PBE gives Gd2CuO4 (gadolinium copper oxide) (I4/mmm, no. 139) (+3% biaxial strain in the (001) plane, other dimensions held) a theoretical band gap of 0.0 eV. Measurements on unstrained Gd2CuO4 (I4/mmm) find a band gap of 1.41 eV (powder, diffuse reflectance).
MACE-MPA-0 (machine-learned potential) predicts that RuPdSi4 (R-3m, no. 166) (+0.5% biaxial strain in the (0001) plane) (remark: doubtful: it relaxed to a cell whose proportions differ from the given one's by over 8%) has a volume of 16 Å³/atom.
r2SCAN gives cubic disilver oxide (remark: without LO-TO splitting) a highest zone-center phonon of 549 cm-1. In the lab, it shows a highest zone-centre phonon of 540 cm⁻¹ (powder, 300 K, far-infrared absorption).
LDA gives ScV2N2Br (P-6m2, no. 187) a density of states within about 0.2 eV of the Fermi level of 0.756 states/eV per atom.
PBE+D3(BJ) predicts that AgSnTeSe (R3m, no. 160) (remark: doubtful: it includes the strain energy of another functional's geometry) has a formation energy of -0.2 eV/atom.
r2SCAN gives CaSrHf2O6 (Amm2, no. 38) an electron effective mass of 0.56 m_e.
PBE gives ScPb2NbO6 (Pmm2, no. 25) a theoretical smallest direct gap of 2.415 eV. Experimentally, ScPb2NbO6 (alloy, Pm-3m) has a band gap of 3.2 eV (optical absorption edge).
PET-MAD-S 1.6 (machine-learned potential) predicts that In (indium metal) (Pm-3m, no. 221) has an elastic constant C11 of 84.41 GPa, an elastic constant C12 of 20.94 GPa and an elastic constant C44 of -1.90 GPa.
AM05 predicts that Heusler Ni2MnSb has a formation energy of -0.1 eV/atom.
PBEsol gives NdNiPdAl3 (P63/mmc, no. 194) (-1% biaxial strain in the (0001) plane) (remark: doubtful) a density of states within about 0.4 eV of the Fermi level of 1.695 states/eV per atom, a spin polarisation near the Fermi level of 66.03 % and an energy relative to the unstrained cell of 24.27 meV/atom.
PBE gives LiMg (P-6m2, no. 187) (-0.75% biaxial strain in the (10-10) plane) a lattice constant c of 5.028 Å, a density of 1.232 g/cm³, a mean distance to the nearest neighbour of 3.080 Å, a shortest distance from Li to its first shell of neighbours of 3.080 Å, a longest distance from Li to its first shell of neighbours of 3.120 Å and a strain normal to the (10-10) plane of 0.493 %.
PBEsol gives δ-hafnium(III) nitride (-2.4% biaxial strain in the (001) plane) (remark: without LO-TO splitting) a highest zone-center phonon of 584 cm-1.
TPSS predicts that LiPtCdGa (F-43m, no. 216) has a density of states within about 0.2 eV of the Fermi level of 0.295 states/eV per atom and a mean Fermi velocity of 10.85 10⁵ m/s.
GFN1-xTB (tight binding) gives Zr2SSe3 (P3m1, no. 156) (remark: doubtful: it relaxed to a cell whose proportions differ from the given one's by over 8%) a theoretical band gap of 0.1 eV.
LDA predicts that Cd7SeTe6 (R-3m, no. 166) (remark: doubtful) has a density of states within about 0.4 eV of the Fermi level of 0.352 states/eV per atom.
PBE predicts that Nb3Ta3Al2 (Pmm2, no. 25) has a density of states within about 0.2 eV of the Fermi level of 1.399 states/eV per atom.